DFT results

Q: What does PET-OMat-S (machine-learned potential) give for Rb2Si2Se5 (space group C2/c) (-1.2% biaxial strain in the (001) plane)?
A: The volume is 35 Å^3/atom.

Task: estimate the PET-MAD-S 1.6 (machine-learned potential) result for BaYCu<sub>2</sub>Pb<sub>2</sub> (space group P-3m1).
Answer: volume 26 Å^3/atom

Q: What does rVV10 give for MnPd (space group P4/mmm) (remark: not the ground state; doubtful: it relaxed to a cell whose proportions differ from the given one's by over 8%)?
A: The volume is 15 Å^3/atom.
As measured, it has a volume of 14.84 Å³/atom (diffraction).

Q: What does r2SCAN meta-GGA give for CaCoS<sub>2</sub>O<sub>8</sub> (space group C2/m) (-1% [100] uniaxial strain)?
A: The volume is 12 Å^3/atom.

Q: What does DFT (PBEsol) give for β-Y<sub>2</sub>NCl<sub>3</sub> (+2.4% [010] uniaxial strain)?
A: The volume is 22 Å^3/atom.
As measured, unstrained Y2NCl3 (C2/m) has a volume of 21.86 Å³/atom (diffraction).

Q: What does rVV10 give for C20H10N2 (space group P-1) (at 2 GPa)?
A: The volume is 9 Å^3/atom.
Experiment gives C20H10N2 (P-1) at ambient pressure a volume of 10.24 Å³/atom (100 K, diffraction).

Task: estimate the r2SCAN+rVV10 result for SiSb<sub>2</sub>Te<sub>4</sub> (space group R3m) (ordered R3m structure with 30% unlike-atom pairs).
Answer: volume 30 Å^3/atom

Task: estimate the r2SCAN meta-GGA result for Hf3IrCu2Al3 (space group P-62m) (at 12 GPa).
Answer: volume 15 Å^3/atom

Task: estimate the DFT (PBEsol) result for Fe<sub>2</sub>Co<sub>3</sub>Pd<sub>2</sub> (space group C2/m).
Answer: volume 12 Å^3/atom

Q: What does rVV10 give for SnFBr (space group P2<sub>1</sub>/m)?
A: The volume is 26 Å^3/atom.

Q: What does DFT (PBEsol) give for A15 V3Sn (space group Pm-3n)?
A: The volume is 15 Å^3/atom.
Measurements on it find a volume of 15.35 Å³/atom (diffraction).

Task: estimate the r2SCAN meta-GGA result for Pd<sub>8</sub>AuGe<sub>2</sub> (space group C2/m).
Answer: volume 15 Å^3/atom

Q: What does DFT (PBEsol) give for Ba2Pt3AgSn4 (space group P-4m2)?
A: The volume is 24 Å^3/atom.

Task: estimate the rev-vdW-DF2 result for Pb<sub>2</sub>CdCl<sub>6</sub> (space group P-31m).
Answer: volume 29 Å^3/atom

Task: estimate the r2SCAN meta-GGA result for ordered Cs<sub>0.25</sub>K<sub>0.25</sub>Na<sub>0.5</sub>CdP (space group I4mm).
Answer: volume 27 Å^3/atom

Task: estimate the PET-OMat-S (machine-learned potential) result for monoclinic niobium(IV) telluride (space group C2/m).
Answer: volume 27 Å^3/atom
Experiment gives it a volume of 26.20 Å³/atom (diffraction).

Task: estimate the DFT (PBEsol) result for YNaO<sub>2</sub> (space group P6<sub>3</sub>/mmc).
Answer: volume 17 Å^3/atom
Experimentally, YNaO2 (C2/c) has a volume of 13.62 Å³/atom (diffraction).

Q: What does HSE06 hybrid DFT give for La2RhIn4Si2 (space group I4/mmm)?
A: The volume is 24 Å^3/atom.

Q: What does rev-vdW-DF2 give for HfW<sub>2</sub>S<sub>8</sub> (space group P-3m1)?
A: The volume is 25 Å^3/atom.

Task: estimate the MACE-MPA-0 (machine-learned potential) result for Ni<sub>4</sub>Ag<sub>5</sub>Cu (space group P4/mmm).
Answer: volume 15 Å^3/atom

Task: estimate the optB86b-vdW result for HfZrCN (space group P4mm).
Answer: volume 12 Å^3/atom

Q: What does DFT (PBEsol) give for ordered Sc<sub>2</sub>In<sub>0.5</sub>Ga<sub>0.5</sub>C (space group R-3m)?
A: The volume is 17 Å^3/atom.

Task: estimate the SevenNet-l3i5+D3(BJ) (machine-learned potential) result for magnesium germanium nitride (space group Cm).
Answer: volume 12 Å^3/atom

Task: estimate the optPBE-vdW result for Ru<sub>3</sub>Al<sub>5</sub> (space group C2/m).
Answer: volume 14 Å^3/atom

Task: estimate the MACE-MPA-0 (machine-learned potential) result for Ba4BiO6 (space group R-3c) (-1.2% biaxial strain in the (10-10) plane).
Answer: volume 20 Å^3/atom

Q: What does DFT (PBEsol) give for Ti<sub>5</sub>Co<sub>3</sub> (space group P4/mmm) (P = 6 GPa)?
A: The volume is 13 Å^3/atom.

Task: estimate the DFT (PBEsol) result for IrMoO<sub>5</sub> (space group Amm2) (P = 2 GPa).
Answer: volume 13 Å^3/atom

Q: What does PET-OMat-S (machine-learned potential) give for BaB2O4 (space group R3c) (-2% uniaxial strain along [0001])?
A: The volume is 14 Å^3/atom.
Experimentally, unstrained BaB2O4 (R3c) has a volume of 13.73 Å³/atom (293 K, diffraction).

Q: What does r2SCAN meta-GGA give for Ca<sub>6</sub>W<sub>2</sub>N<sub>6</sub>O (space group R-3) (P = 3 GPa)?
A: The volume is 16 Å^3/atom.

Task: estimate the vdW-DF2 result for smithsonite (ZnCO3) (space group R-3c).
Answer: volume 10 Å^3/atom
As measured, ZnCO3 (R-3c) has a volume of 9.39 Å³/atom (diffraction).

Q: What does PET-OMat-S (machine-learned potential) give for Fe<sub>5</sub>Pb (space group P-3m1)?
A: The volume is 14 Å^3/atom.

Q: What does MACE-MPA-0 (machine-learned potential) give for IrGa<sub>2</sub>Al<sub>6</sub> (space group P-62m)?
A: The volume is 17 Å^3/atom.